1. TaPd3 [Pmmn]: r²SCAN ΔEf -0.48 eV/atom [observed: TaPd3 (I4/mmm): formation enthalpy = -144.4 kJ/mol (direct synthesis calorimetry at 1473 K)]
2. Sc4AlSeS2 [P2/m]: HSE ΔEf -1.50 eV/atom
3. PbZn6S7 [R3m]: r²SCAN ΔEf -0.87 eV/atom
4. Cr6NiPt [Pm-3]: HSE (remark: doubtful: a missing or small moment may come from starting with too little spin, or none) ΔEf 0.94 eV/atom
5. SnGeSe2 [R-3m]: mBEEF (remark: doubtful: the cell isn't fully relaxed) ΔEf -0.18 eV/atom
6. Mo2SSeTe2 [P3m1]: rev-vdW-DF2 ΔEf -0.51 eV/atom
7. Ti3CrN4 [R-3m]: SevenNet-0 (machine-learned potential) ΔEf -1.40 eV/atom
8. Pd3Au3In2 [Pmmm]: TPSS (remark: doubtful: it includes the strain energy of another functional's geometry) ΔEf -0.38 eV/atom
9. CaCu2S2 [P-3m1]: r²SCAN ΔEf -1.12 eV/atom
10. Fe6CoRh [P-4m2]: r²SCAN (remark: doubtful: it includes the strain energy of another functional's geometry) ΔEf -0.04 eV/atom
11. Pd2NiSn4 [R-3m]: r²SCAN ΔEf -0.32 eV/atom
12. La2CoO4 [Cmce], ferromagnetic: GGA-PBEsol ΔEf -2.73 eV/atom
13. Si13C [I-4m2]: GGA-PBEsol ΔEf 0.12 eV/atom
14. TaNb3N4 [P2_1/m]: GGA-PBEsol ΔEf -1.20 eV/atom
15. SrCaO2 [P-3m1]: GGA-PBEsol ΔEf -2.80 eV/atom
16. distrontium iridium tetroxide [I4/mmm]: r²SCAN ΔEf -2.18 eV/atom
17. Cs3Ag2Cl3IBr [I-4m2]: SCAN+rVV10 (remark: doubtful: it includes the strain energy of another functional's geometry) ΔEf -1.51 eV/atom
18. SrMg2Au2Sn2 [R-3m]: optB88-vdW (remark: doubtful: it includes the strain energy of another functional's geometry) ΔEf -0.55 eV/atom
19. Pb3Zn2CdS3Se3 [Cm]: MACE-MPA-0 (machine-learned potential) ΔEf -0.52 eV/atom
20. In3BAs2Sb2 [P3m1]: GGA-PBEsol ΔEf 0.27 eV/atom
21. gamma-CuTi-type TiAg: RPA@r2SCAN (remark: doubtful: it includes the strain energy of another functional's geometry) ΔEf -0.05 eV/atom [observed: formation enthalpy = -3.199 kJ/mol, or -0.01658 eV/atom (powder, direct synthesis calorimetry)]
22. TaV2N3 [R32]: HSE ΔEf -1.29 eV/atom
23. Ti2IrPtNi2Al2 [P-4m2]: BLYP (remark: doubtful: it includes the strain energy of another functional's geometry) ΔEf -0.80 eV/atom
24. Nb2CuAl3 [R-3m]: DFT-LDA (remark: doubtful: it includes the strain energy of another functional's geometry) ΔEf -0.41 eV/atom
25. Ta2Co3Si [P6_3/mmc]: r²SCAN ΔEf -0.41 eV/atom
26. Mo3Co4Sn2 [P-3m1]: r²SCAN (remark: doubtful: it includes the strain energy of another functional's geometry) ΔEf 0.16 eV/atom
27. Zn3SnHg2S6 [P1]: HSE ΔEf -0.55 eV/atom
28. ZrTaCoNi3 [Cm], Cm atomic arrangement with 42% mixed pairs: GGA-PBEsol ΔEf -0.31 eV/atom
29. CoAu2CuIn [P3m1]: GGA-PBEsol ΔEf 0.20 eV/atom
30. La4In5S13 [Pbam]: SevenNet-0 (machine-learned potential) ΔEf -1.30 eV/atom
31. PdCu6Ge [P-6m2]: GGA-PBEsol ΔEf -0.08 eV/atom
32. Ta2ZrTiSi4 [Pm]: GGA-PBEsol ΔEf -0.71 eV/atom